Calculated properties

* At1 Be2 P1 in #122: DFT (PBEsol) lowest optical-branch frequency at the BZ center (negative for an imaginary mode) 79.36 cm⁻¹
* SrIrCuZn in R3m, -1.5% uniaxial strain along [1-100]: hybrid DFT (HSE06) volume 21.3 Å^3/atom
* Al4 La1 Y5 in #123: PET-OMat-S (machine-learned potential) shear modulus (VRH average) 27.68 GPa, VRH Young's modulus 69.85 GPa, elastic tensor component C11 70.04 GPa, elastic tensor component C12 37.06 GPa, elastic tensor component C13 42.63 GPa, elastic tensor component C33 56.71 GPa
* hexagonal titanium diboride, -1.2% isotropic strain within the (10-10) plane: DFT (PBEsol) volume 8.2 Å^3/atom; vs expt.: unstrained TiB2 (P6/mmm): volume = 8.55 Å³/atom (diffraction)
* Ge1 Mo1 Si7 W3 in #99: DFT (PBEsol) room-temperature resistivity 13.2 uOhm cm
* Cr1 Ru1 Ta2 in #123: hybrid DFT (HSE06) calculated bandgap 0.00 eV
* As2 Ba3 O8 in #166: DFT (PBEsol) volume 15.5 Å^3/atom; vs expt.: volume = 15.63 Å³/atom (diffraction)
* Mo1 W3 in #65: DFT (PBEsol) (remark: without LO-TO splitting) maximum zone-center phonon frequency (no LO-TO splitting) 245 cm⁻¹
* CoSi in Pnma, +2.4% biaxial strain in the (001) plane: GFN1-xTB (tight binding) (remark: doubtful: it relaxed to a cell whose proportions differ from the given one's by over 8%) strain energy 7.201 meV atom⁻¹, average in-plane stress (tensile positive) 3.404 GPa
* LiH4WNS4 in I-4: r2SCAN+rVV10 volume 16.8 Å^3/atom
* In2GaAs2Sb in P-3m1, +2.25% shear strain between [0001] and [1-100]: DFT (r2SCAN) D(E) averaged from about 0.2 eV below to about 0.2 eV above E_F 0.427 states/eV per atom, strain energy 1.502 meV atom⁻¹, shear stress 0.856 GPa
* Li1 S1 Tl1 in #156: DFT (PBEsol) static dielectric constant ε_0 15.4
* Al4 Br1 Cl1 I2 Se4 in #1, at the lattice parameters of Al4Te4BrClI2: MACE-MPA-0+D3(BJ) (machine-learned potential) (remark: without LO-TO splitting) maximum zone-center phonon frequency (no LO-TO splitting) 491 cm⁻¹
* Ni6 Ta1 V1 in #65, uniaxially strained by +3% along [100]: MN15-L D(E) averaged from about 0.2 eV below to about 0.2 eV above E_F 0.496 states/eV per atom
* S2 Se2 V1 W1 in #156: rVV10 elastic tensor component C13 13.23 GPa, elastic tensor component C33 55.41 GPa, elastic tensor component C44 11.67 GPa, maximum local spin moment 0.800 μB, Poisson's ratio (Voigt–Reuss–Hill average) 0.254
* Be1 Cd2 Mg1 S4 in #6: r2SCAN+D4 (remark: without LO-TO splitting) maximum zone-center phonon frequency (no LO-TO splitting) 530 cm⁻¹
* F3 Rb1 Ta1 in #221: DFT (r2SCAN) (remark: doubtful: the cells may be in different spin or electronic states, so their differences needn't come from the stated change) frequency of the highest optical mode at Γ in the computed cell 440.2 cm⁻¹
* Au1 Ir1 Ti4 in #123: PET-OMat-S (machine-learned potential) volume 16.4 Å^3/atom
* ZrAl2Ga in I4/mmm: HSEsol volume 17.1 Å^3/atom
* B4 In1 N1 Sb4 in #160: PET-MAD-S 1.6 (machine-learned potential) elastic tensor component C44 41.38 GPa, Poisson's ratio (Voigt–Reuss–Hill average) 0.241, longitudinal sound velocity v_l (polycrystalline) 5.373 km/s, shear sound speed (polycrystalline) 3.137 km/s, Debye characteristic temperature from elastic data 396.9 K
* Au3 In2 Sn1 in #155: DFT (r2SCAN) D(E) averaged from about 0.2 eV below to about 0.2 eV above E_F 0.376 states/eV per atom, ħω_p (directional average) 7.334 eV, free-carrier plasma energy in the ab plane 6.825 eV, Drude plasma energy ħω_p along the c axis 8.258 eV, direction-averaged ρλ 10.49 10⁻¹⁶ Ω m², bulk resistivity × MFP, basal plane 12.01 10⁻¹⁶ Ω m²
* Zr2Ti2AsSb in I4mm: DFT (r2SCAN) ΔE_f -0.90 eV atom⁻¹
* K1 Na2 Rb1 S2 in #99: r2SCAN+D3(BJ)-ATM volume 26.3 Å^3/atom
* Ca1 S1 Se1 Zn1 in #115: N12 (remark: without LO-TO splitting) maximum zone-center phonon frequency (no LO-TO splitting) 329 cm⁻¹